DFT results

With PBE+D3(BJ), we obtain for trigonal ordered SnS0.5Se1.5 (No. 156) a V/N of 23.7 Å³ per atom. With PET-OMat-S (machine-learned potential), we obtain for monoclinic ordered Sc0.5In0.25Ga0.25N (No. 11) (biaxially strained by -2.4% in the (001) plane) a V/N of 11.1 Å³ per atom. With PBE+D4, we obtain for trigonal ordered AlSe0.5S0.5 (No. 164) a V/N of 22.9 Å³ per atom. Calculations on HfSiC2 (P63mc) with PET-OMAD-S (machine-learned potential) yield a V/N of 13.1 Å³ per atom. Calculations on monoclinic Ga6PAs2Sb3 (No. 6) (uniaxial strain ∥ [001]: +0.75%) with PET-MAD-S 1.6 (machine-learned potential) yield a V/N of 25.3 Å³ per atom. Calculations on monoclinic Si11C (No. 6) with DFT (PBE) yield a V/N of 18.5 Å³ per atom. Calculations on rhombohedral NaAuBr2 (No. 166) with r2SCAN meta-GGA yield a V/N of 25.2 Å³ per atom. Calculations on trigonal ordered InSe0.5S0.5 (No. 156) (P3m1 atomic arrangement with 33% mixed pairs) with PBE+D3(BJ) yield a V/N of 27.7 Å³ per atom. With LAK, we obtain for trigonal C3Si5 (No. 156) a V/N of 11.4 Å³ per atom. With MACE-MPA-0 (machine-learned potential), we obtain for rhombohedral YScO3 (No. 148) a V/N of 13.3 Å³ per atom. Calculations on cubic CdSnGa4O8 (No. 216) with GFN1-xTB (tight binding) yield a V/N of 12.2 Å³ per atom. Calculations on rhombohedral ordered In0.5Ga0.5Te (No. 160) with PBE+D3(BJ) yield a V/N of 32.3 Å³ per atom. Calculations on hexagonal ordered In0.5Ga0.5Se (No. 186) (biaxially strained by -1% in the (0001) plane) with rev-vdW-DF2 yield a V/N of 27.0 Å³ per atom. Calculations on orthorhombic ordered In0.5Ga0.5Te0.5Se0.5 (No. 46) (uniaxial strain ∥ [100]: +1%) with MACE-MPA-0 (machine-learned potential) yield a V/N of 29.6 Å³ per atom. With SevenNet-0 (machine-learned potential), we obtain for cubic ordered Ge0.5Si0.5O2 (No. 216) a V/N of 19.1 Å³ per atom. With DFT (PBEsol), we obtain for Cd2SeTe (R-3m) a V/N of 24.8 Å³ per atom. Calculations on orthorhombic ordered Hf1.5Ti0.5N (No. 38) with DFT (PBE) yield a V/N of 14.7 Å³ per atom. Calculations on Sn2GeSi5 (Cm) with r2SCAN meta-GGA yield a V/N of 23.7 Å³ per atom. Experiment gives unstrained TiTe2 (P-3m1) a volume of 26.76 Å³/atom (diffraction). With PBE+D3(BJ), we obtain for CdI2-type TiTe2 (uniaxial strain ∥ [1-100]: +1.2%) a V/N of 25.3 Å³ per atom. When GeO2 (P42/mnm) at ambient pressure is measured, the volume is 9.20 Å³/atom (diffraction). Calculations on rutile GeO2 (No. 136) (at a pressure of 10 GPa) with DFT (PBEsol) yield a V/N of 9.1 Å³ per atom. Calculations on cubic NiIr (No. 221) (at a pressure of 1.5 GPa) with DFT (PBEsol) yield a V/N of 12.2 Å³ per atom. Calculations on tetragonal GaAl6BN8 (No. 111) with DFT (PBE) yield a V/N of 10.1 Å³ per atom. With PBEsol+D3(BJ), we obtain for ZnSiN2 (P-6m2) a V/N of 11.2 Å³ per atom. With DFT (PBEsol), we obtain for monoclinic HfNiSi4 (No. 13) (at a pressure of 3 GPa) a V/N of 14.2 Å³ per atom. In experiments on Sr2ZnMoO6 (I4/m), the volume is 12.46 Å³/atom (diffraction). Calculations on tetragonal Sr2ZnMoO6 with PET-OMAD-S (machine-learned potential) yield a V/N of 12.3 Å³ per atom. When PbZrO3 (Pbam) is measured, the volume is 14.27 Å³/atom (100 K, diffraction). With DFT (PBEsol), we obtain for PbZrO3 (P4mm) a V/N of 14.4 Å³ per atom. Calculations on orthorhombic ordered Ba0.5Sr0.5ZrO3 (No. 38) with DFT (PBEsol) yield a V/N of 14.2 Å³ per atom. Calculations on monoclinic SnGeSiO6 (No. 3) with MACE-MPA-0 (machine-learned potential) yield a V/N of 17.6 Å³ per atom. Calculations on trigonal CSi3 (No. 156) (at a pressure of 1.5 GPa) with GFN1-xTB (tight binding) yield a V/N of 16.7 Å³ per atom. With SevenNet-l3i5+D3(BJ) (machine-learned potential), we obtain for cubic Ge3As4 (No. 220) a V/N of 21.8 Å³ per atom. Calculations on TiSn3Se8 (P2/m) (+1.5% biaxial strain in the (100) plane) with vdW-DF2 (remark: doubtful: it relaxed to a cell whose proportions differ from the given one's by over 8%) yield a V/N of 28.9 Å³ per atom. Calculations on trigonal ordered Mg0.25Hg0.25Zn0.5S (No. 156) (biaxially strained by -2.4% in the (0001) plane) with PET-OMat-S (machine-learned potential) yield a V/N of 21.8 Å³ per atom.